DFT results

1. tetragonal Nb2S5 (I4/mmm): PBE lowest optical phonon at the zone centre (negative if imaginary) -48.33 cm⁻¹
2. monoclinic Os2N3F3 (C2): r²SCAN+rVV10 density of states within about 0.2 eV of the Fermi level 0.269 states/eV per atom
3. berlinite AlPO4 (P3_221), at 15 GPa: PBE electron effective mass 0.47 m_e
4. LuCo9Ge2 (I41/amd): PBE largest spin moment on one atom 1.210 μB
5. orthorhombic GeZrO3 (Amm2), on the lattice of GeSnO3: PBE hole mass (harmonic mean over directions) 0.785 m_e
6. orthorhombic HfNb3Se5O3 (Pmm2): SevenNet-l3i5 (machine-learned potential) (remark: without LO-TO splitting) highest zone-center phonon 660 cm-1
7. monoclinic HfSnS2Se2 (P2/m), +3% biaxial strain in the (100) plane: PBE+D3(BJ) volume 24 Å³/atom
8. Ga3Ge (C2/m): PBEsol density of states within about 0.2 eV of the Fermi level 0.408 states/eV per atom
9. monoclinic GaAlO3 (Cm), +1% biaxial strain in the (001) plane, other dimensions held: HSE06@PBE computed band gap 4.6 eV [experimental value: GaAlO3 (alloy, R-3c): band gap 6.45 eV (film, XPS energy-loss onset)]
10. LiSbSe2, two-dimensional crystal, +2% biaxial strain in its plane: PBE lowest optical phonon at the zone centre (negative if imaginary) -88.70 cm⁻¹
11. rocksalt InSb (Fm-3m): PBE density of states within about 0.2 eV of the Fermi level 0.626 states/eV per atom, mean Fermi velocity 9.967 10⁵ m/s
12. SnGeSi14 (P-4m2): GFN1-xTB (tight binding) elastic constant C44 51.21 GPa
13. rhombohedral Sn2SeTe (R-3m), +4.5% uniaxial strain along [1-100], other dimensions held: PBE mean distance to the nearest neighbour 3.113 Å, shortest distance from Sn to its first shell of neighbours 3.051 Å, longest distance from Sn to its first shell of neighbours 3.263 Å
14. Li3AsO4 (Pmn21), +2.4% uniaxial strain along [001], other dimensions held: PBEsol hole mass (harmonic mean over directions) 2.929 m_e, energy relative to the unstrained cell 2.096 meV/atom, uniaxial stress, positive in tension 2.771 GPa
15. orthorhombic CoCuSi2 (Pmn2_1), -2.25% biaxial strain in the (100) plane: PBE lattice constant a 3.515 Å, lattice constant b 5.056 Å, lattice constant c 5.534 Å, density 6.032 g/cm³, mean distance to the nearest neighbour 2.284 Å, shortest distance from Cu to its first shell of neighbours 2.269 Å
16. Sc2F3Br3 (R3): PBE+D3(BJ) bulk modulus 22 GPa